First-principles data

HfPd2Ag (space group No. 123), Ta-for-Hf substitution (TaHf), 1 out of 8 by MS-B86bl (remark: doubtful: it includes the strain energy of another functional's geometry) => energy of substitution 1.59 eV
UIr2 (space group Fd-3m), La substituting for U, 1 in 8 by SOGGA (remark: doubtful: it includes the strain energy of another functional's geometry) => energy of substitution -0.28 eV
Nb2Ru6B (space group No. 225), (1 1 1) surface plane, 13.6 Å thick film by HSE06 => density of states within about 0.2 eV of the Fermi energy 0.463 states/eV per atom
beta-AgAlO2, Co-for-Ag substitution (CoAg), 1 out of 8 by PBEsol (remark: doubtful: the moment doesn't fit the electron count, so bands are partly filled on this k-mesh) => calculated largest gap near E_F 0.588 eV, calculated HOMO-LUMO energy gap ΔE_HL 0.000 eV; vs measured: undoped AgAlO2 (Pna21): band gap 2.83 eV
Fe2Al3Si (space group No. 227), Co-for-Si substitution (CoSi), 1 out of 4 by PBEsol+SOC => density of states within about 0.4 eV of the Fermi energy 0.782 states/eV per atom, total spin moment m_s of the cell 3.06 μ_B, highest spin magnetic moment among all atomic sites 1.185 μ_B, largest absolute orbital contribution to an atom's magnetic moment 0.111 μ_B
Mg4In3Ga2, (110) film, about 8 Å thick (on the ordered crystal's own axes), with Al for the outermost In by r2SCAN => density of states within about 0.2 eV of the Fermi energy 0.284 states/eV per atom
Co3Zn (space group No. 166), (10-10) surface plane, 6.5 Å thick film by PBEsol => density of states within about 0.2 eV of the Fermi energy 1.133 states/eV per atom, near-E_F spin polarization -60.78 %, highest spin magnetic moment among all atomic sites 1.837 μ_B
Co2Ge3Si (space group Aem2) by PBEsol => density of states within about 0.4 eV of the Fermi energy 0.408 states/eV per atom
PdSe (space group R3m), neutral Se vacancy, 30-atom cell, Se-rich by PET-OMAD-S (machine-learned potential) => defect formation enthalpy ΔH_f 1.64 eV
TiSn2S6 (space group R-3) by MVS => calculated bandgap energy 0.66 eV
CrCo2 (space group No. 63), (0 0 1) surface plane, 5.9 Å thick film by PBEsol (remark: doubtful) => density of states within about 0.2 eV of the Fermi energy 1.216 states/eV per atom, near-E_F spin polarization -12.42 %, highest spin magnetic moment among all atomic sites 0.984 μ_B
Sr2AgBi (space group No. 225) by PBEsol+D3(BJ) => softest optical mode frequency at q = 0 (negative if unstable) 69.77 cm-1
Hf3Ru2Ni (space group No. 123), (1 1 0) surface plane, 11.3 Å thick film by r2SCAN => calculated bandgap energy 0.00 eV
BiGaO3 (space group Pcca) by vdW-DF => calculated bandgap energy 2.13 eV
Bi2OS2 (space group No. 36) by mBJ => 50th-percentile optical transition energy 4.428 eV
Sr3Ni4Cu4 (space group No. 121), Y-for-Sr substitution (YSr), 1 out of 9 by r2SCAN+rVV10 => energy of substitution -0.66 eV